First-principles data

antifluorite K2S, +3% uniaxial strain along [111]
functional: GGA-PBE
average volume per atom: 35.2 Å3/atom
lab value: unstrained K2S (Fm-3m): volume 33.65 Å³/atom (diffraction)

alpha-cristobalite SiO2 in P41212, at 3 GPa
functional: non-SCC DFTB (tight binding)
average volume per atom: 11.3 Å3/atom
lab value: SiO2 (P41212) at ambient pressure: volume 14.35 Å³/atom (diffraction)

MgCuO2 in R3m
functional: r²SCAN
average volume per atom: 11.5 Å3/atom

body-centered cubic Rb
functional: GGA-PBEsol
average volume per atom: 86.5 Å3/atom
lab value: volume 88.23 Å³/atom (77 K, diffraction)

BaSn5 in P6/mmm
functional: r²SCAN
average volume per atom: 31.9 Å3/atom

NaIn2 in P6_3/mmc
functional: PET-MAD-S 1.6 (machine-learned potential)
average volume per atom: 26.2 Å3/atom

Cs2Sb2Al2O7 in P-3m1
functional: r2SCAN+rVV10
average volume per atom: 19.1 Å3/atom

TiAlN2 in P-4m2
functional: GGA-PBEsol
average volume per atom: 11.3 Å3/atom

CaCl2 in Fm-3m
functional: optB88-vdW
average volume per atom: 25.0 Å3/atom
lab value: CaCl2 (Pnnm): volume 28.09 Å³/atom (diffraction)

SrMg2Si2 in P-3m1
functional: GGA-PBE
average volume per atom: 26.2 Å3/atom

A15 Nb3Sn in Pm-3n
functional: GGA-PBE
average volume per atom: 18.8 Å3/atom
lab value: volume 18.64 Å³/atom (diffraction)

ordered In0.5Al0.5P in P-4m2
functional: GGA-PBEsol
average volume per atom: 22.8 Å3/atom

chalcopyrite Ga0.5Al0.5P
functional: GFN1-xTB (tight binding)
average volume per atom: 21.9 Å3/atom

TiTaCN in P4/mmm
functional: LDA
average volume per atom: 10.0 Å3/atom

zinc-blende InP in F-43m, at 4 GPa
functional: LDA
average volume per atom: 23.6 Å3/atom
lab value: InP (F-43m) at ambient pressure: volume 25.03 Å³/atom (diffraction)

hcp Mg in P63/mmc, -3% biaxial strain in the (0001) plane
functional: GGA-PBEsol
average volume per atom: 21.9 Å3/atom
lab value: unstrained Mg (P63/mmc): volume 23.79 Å³/atom (diffraction)

B2 RuAl
functional: GGA-PBEsol
average volume per atom: 13.2 Å3/atom
lab value: volume 13.39 Å³/atom (diffraction)

zinc-blende ZnSe in F-43m, +2.4% biaxial strain in the (001) plane
functional: GGA-PBEsol
average volume per atom: 22.8 Å3/atom
lab value: unstrained ZnSe (F-43m): volume 22.76 Å³/atom (diffraction)

Ta3AlC in Pm-3m
functional: GGA-PBEsol
average volume per atom: 15.4 Å3/atom

face-centered cubic Ag, at 3 GPa
functional: r²SCAN
average volume per atom: 16.8 Å3/atom
lab value: Ag (Fm-3m) at ambient pressure: volume 17.05 Å³/atom (293 K, diffraction)

BP in P6_3/mmc
functional: PET-MAD-S 1.6 (machine-learned potential)
average volume per atom: 10.3 Å3/atom
lab value: BP (F-43m): volume 11.68 Å³/atom (diffraction)

ordered BeSe0.625S0.375 in I-4m2
functional: PET-MAD-S 1.6+D3(BJ) (machine-learned potential)
average volume per atom: 15.9 Å3/atom

cubic BN
functional: LDA
average volume per atom: 5.8 Å3/atom
lab value: volume 5.91 Å³/atom (diffraction)

PdNiSi4 in P4/mmm
functional: GGA-PBEsol
average volume per atom: 14.4 Å3/atom

TiGa2 in I4/mmm
functional: GGA-PBEsol
average volume per atom: 15.8 Å3/atom

fcc Ca in Fm-3m, at 1 GPa
functional: GGA-PBEsol
average volume per atom: 38.5 Å3/atom
lab value: Ca (Fm-3m) at ambient pressure: volume 43.93 Å³/atom (298 K, diffraction)

Pt3Ga in I4/mcm
functional: PET-OMat-S (machine-learned potential)
average volume per atom: 15.4 Å3/atom
lab value: Pt3Ga (P4/mbm): volume 14.76 Å³/atom (diffraction)

Ca3PCl3 perovskite, -1.5% biaxial strain in the (001) plane
functional: LDA
average volume per atom: 24.0 Å3/atom
lab value: unstrained Ca3PCl3 (Pm-3m): volume 26.22 Å³/atom (diffraction)

C54 TiSi2 in Fddd, -2% biaxial strain in the (001) plane
functional: r²SCAN
average volume per atom: 13.5 Å3/atom
lab value: unstrained TiSi2 (Fddd): volume 14.14 Å³/atom (diffraction)

Ca2Pb in Fm-3m
functional: PET-OMAD-S (machine-learned potential)
average volume per atom: 35.5 Å3/atom

inverse perovskite LiBaF3, +3% uniaxial strain along [001]
functional: PET-OMat-S (machine-learned potential)
average volume per atom: 13.4 Å3/atom

YScInN3 in P3m1
functional: GGA-PBEsol
average volume per atom: 12.6 Å3/atom